Calculated properties

When AlSiTe (R-3m) is calculated with r2SCAN+D4, the atomic volume is 27.3 A^3/atom.
When Ba3Sr5MnTi7O24 (Cm) is calculated with r2SCAN+U, the atomic volume is 12.2 A^3/atom.
When Os3Si7 (Im-3m) is calculated with DFT (r2SCAN), the atomic volume is 15.0 A^3/atom.
When Nb2B3 (Cmcm) is calculated with DFT (r2SCAN), the atomic volume is 10.1 A^3/atom.
We ran DFT (r2SCAN) on Ru2HfGe (Fm-3m) and found that its atomic volume is 15.0 A^3/atom.
When CaMnSb2 (P4/nmm) is calculated with DFT (r2SCAN), the atomic volume is 26.1 A^3/atom.
When YBiTe3 (R3m) is calculated with r2SCAN+rVV10, the atomic volume is 34.5 A^3/atom.
When Zr2Fe3Ni4 (C2/m) is calculated with r2SCAN+rVV10, the atomic volume is 13.1 A^3/atom.
When HgP2 (P63/mmc) is calculated with optB86b-vdW, the atomic volume is 22.7 A^3/atom.
When Nb3Mo3SnSi (R3) is calculated with DFT (r2SCAN), the atomic volume is 16.5 A^3/atom.
When InRhO3 (Pnma) is calculated with DFT (r2SCAN), the atomic volume is 11.0 A^3/atom.
We ran DFT (r2SCAN) on Gd2S3-type yttria (Pnma) and found that its atomic volume is 12.8 A^3/atom. In the lab, Y2O3 (Ia-3) shows a volume of 14.87 Å³/atom (diffraction).
We ran r2SCAN+U on Sr2MnWO6 (P21/c) and found that its atomic volume is 13.0 A^3/atom. Experiment gives it a volume of 12.92 Å³/atom (diffraction).
We ran r2SCAN+D4 on alpha-tetraphosphorus tetrasulfide (C2/c) and found that its atomic volume is 23.4 A^3/atom. When it is measured, the volume is 23.57 Å³/atom (diffraction).
When LiZn2GaSe4 (I-42m) is calculated with DFT (r2SCAN), the atomic volume is 22.9 A^3/atom.
When barium digermanate (BaGe2O5) (Pbam) is calculated with hybrid DFT (HSE06), the atomic volume is 12.6 A^3/atom.
We ran hybrid DFT (HSE06) on Ba2La3Ti3NbO15 (P3c1) and found that its atomic volume is 13.2 A^3/atom.
We ran hybrid DFT (HSE06) on metaarsenic acid (HAsO3) (P21/c) and found that its atomic volume is 13.5 A^3/atom.
We ran DFT (r2SCAN) on Ba2BiSbO6 (R-3) and found that its atomic volume is 15.7 A^3/atom. In experiments on it, the volume is 15.66 Å³/atom (diffraction).
When CaCu6Ge2 (R-3m) is calculated with DFT (r2SCAN), the atomic volume is 15.6 A^3/atom.
When Ce3HfSb5 (P63/mcm) is calculated with DFT (r2SCAN), the atomic volume is 27.8 A^3/atom.
When ThCu2Si2 (I4/mmm) is calculated with DFT (r2SCAN), the atomic volume is 16.5 A^3/atom.
We ran DFT (r2SCAN) on WPd12 (Im-3) and found that its atomic volume is 15.5 A^3/atom.
We ran r2SCANh on kesterite Ag2ZnGeS4 and found that its atomic volume is 21.5 A^3/atom.